Simulation summary

- CClN (I4mm), at 4 GPa: rVV10 cell volume per atom 17.6 Å³ per atom [lab value: CClN (Pmmn) at ambient pressure: volume 21.63 Å³/atom (diffraction)]
- cubic N₈SnZr₅ (F4̄3m): rev-vdW-DF2 enthalpy of formation -1.41 eV atom⁻¹
- hexagonal B₂InN₃ (P6₃/m), under 3 GPa: optB88-vdW conduction-band effective mass 0.27 mₑ
- tetragonal Co₁₂CrSn₃ (P4/mmm): PBEsol+DMFT largest long-lived d-shell local moment in the paramagnetic state 0.723 μB, largest instantaneous d-electron local moment 2.040 μB, m*/m_band 2.082
- orthorhombic Fe₇Pd (Pmmm): EAM (force field) lowest zone-center optical phonon frequency (negative if imaginary) 76.56 cm-1
- orthorhombic scandium disilicide (ScSi₂) (Cmcm): rSCAN density of states within about 0.2 eV of the Fermi energy 0.363 states/eV per atom
- rhombohedral Ag₃As₂CsRb₂ (R3̄m), biaxially strained by -3% in the (0001) plane: TASK reciprocal of the direction-averaged inverse hole effective mass 0.717 mₑ
- rhombohedral ordered AlP₀.₇₅As₀.₂₅ (R3m), constrained to the Ga₄P₃As lattice: GW (G₀W₀@r2SCAN) calculated minimum direct energy gap 3.117 eV
- Li2BaAsP (I4mm): PET-MAD-S 1.6 (machine-learned potential) c44 45.35 GPa, Poisson's ratio (Voigt–Reuss–Hill average) 0.146, longitudinal wave speed cL in a polycrystal 4.862 km s⁻¹, transverse sound velocity vt of the polycrystalline aggregate 3.129 km s⁻¹, Debye characteristic temperature from elastic data 371.2 K
- monoclinic lithium vanadium disulfide (LiVS₂) (C2/m): PET-OMat-S (machine-learned potential) enthalpy of formation -1.10 eV atom⁻¹
- cubic F₃HLi₄ (Pm3̄m), ε = +1.5% along [111], all other strain components zero: HLE17 (remark: doubtful: the differences between the cells may be largely numerical noise or rounding) reciprocal of the direction-averaged inverse hole effective mass 3.212 mₑ
- Ba2La2O5 (P4/mmm): DFT-HSE06 conduction-band effective mass 0.41 mₑ